DFT results

[DFT (r2SCAN)] monoclinic Ba3Zn6Al3SiGe2 (C2, No. 5): volume = 21.6 Å^3/atom
[AM05] cubic Hf3Al (Pm-3n, No. 223): volume = 20.0 Å^3/atom
[rev-vdW-DF2] Pd2Sn3 (P63/mmc): volume = 22.8 Å^3/atom
[DFT (PBEsol)] orthorhombic Na2FeO4 (Cmcm, No. 63): volume = 13.6 Å^3/atom
[DFT-LDA] tetragonal Ba2AgCd4Al3 (P-4m2, No. 115): volume = 24.3 Å^3/atom
[DFT (PBEsol)] trigonal NaLiSnF6 (P312, No. 149): volume = 12.3 Å^3/atom
[r²SCAN+D3(BJ)] triclinic C16H22Br6F2As2Sn (P-1, No. 2): volume = 13.6 Å^3/atom
[DFT-LDA] B1 MgO: volume = 9.0 Å^3/atom [expt.: volume = 9.34 Å³/atom (300 K, diffraction)]
[hybrid DFT (HSE06)] orthorhombic Ba6MgZn2In3 (Immm, No. 71): volume = 38.0 Å^3/atom
[SevenNet-l3i5 (machine-learned potential)] Zr2TiMg3 (P4/mmm) (remark: doubtful: it relaxed to a cell whose proportions differ from the given one's by over 8%): volume = 20.9 Å^3/atom
[DFT-LDA] orthorhombic GeSnSSe (Pmm2, No. 25): volume = 22.0 Å^3/atom
[MACE-MPA-0 (machine-learned potential)] tetragonal CoNi2Pd (P4/mmm, No. 123): volume = 12.2 Å^3/atom
[DFT (PBEsol)] rhombohedral ZnGa2SnO6 (R3, No. 146), uniaxial [11-20] strain of +1%: volume = 10.6 Å^3/atom
[DFT (r2SCAN)] trigonal ScTi3Bi2P2 (P3m1, No. 156): volume = 19.7 Å^3/atom
[DFT (PBEsol)] orthorhombic CoSeS (Pmn2_1, No. 31), spins antiparallel between neighbouring (110) planes: volume = 15.0 Å^3/atom
[DFT (PBEsol)] monoclinic Cu4Zn2SiGeS8 (C2, No. 5), uniaxial [010] strain of +1%: volume = 17.9 Å^3/atom
[DFT (PBEsol)] monoclinic NbWRu2Ni4Si10 (C2, No. 5), at a pressure of 1.5 GPa: volume = 14.1 Å^3/atom
[DFT (r2SCAN)] tetragonal Cu8Si (I4/mmm, No. 139): volume = 11.6 Å^3/atom
[rev-vdW-DF2] monoclinic HfWSnS6 (Cm, No. 8): volume = 21.4 Å^3/atom
[DFT (PBEsol)] ScMoFe (Imma): volume = 15.4 Å^3/atom
[hybrid DFT (HSE06)] Nb10Mo (C2/m), at 6 GPa: volume = 17.0 Å^3/atom
[PET-MAD-S 1.6 (machine-learned potential)] triclinic Li2AgAuP4 (P1, No. 1): volume = 18.1 Å^3/atom
[DFT (PBEsol)] tetragonal WAl4 (I4/m, No. 87): volume = 15.1 Å^3/atom
[SevenNet-0 (machine-learned potential)] tetragonal AuAlSiSe4 (I-4, No. 82): volume = 24.9 Å^3/atom
[DFT (r2SCAN)] BiSbO4 (Cmmm): volume = 14.3 Å^3/atom [expt.: BiSbO4 (C2/c): volume = 12.86 Å³/atom (293 K, diffraction)]
[SevenNet-0 (machine-learned potential)] orthorhombic IrCo3Ni2 (Amm2, No. 38): volume = 11.5 Å^3/atom
[rVV10] triclinic C14H14Cl2N2OCd (P-1, No. 2): volume = 10.9 Å^3/atom [expt.: volume = 11.64 Å³/atom (293 K, diffraction)]
[DFT (r2SCAN)] orthorhombic Nb5Cr (Cmmm, No. 65), (001)-plane biaxial strain: +1%: volume = 17.1 Å^3/atom
[DFT (r2SCAN)] trigonal Ti6PdSn (P3, No. 143): volume = 16.9 Å^3/atom
[hybrid DFT (HSE06)] orthorhombic Nb4Ni3Rh (Pmmm, No. 47): volume = 14.3 Å^3/atom
[MACE-MPA-0 (machine-learned potential)] tetragonal YFeCd5 (P4/mmm, No. 123), (110)-plane biaxial strain: -0.8% (remark: not the ground state): volume = 22.7 Å^3/atom
[hybrid DFT (HSE06)] monoclinic MgVF6 (C2/m, No. 12), (100)-plane biaxial strain: -2%: volume = 13.5 Å^3/atom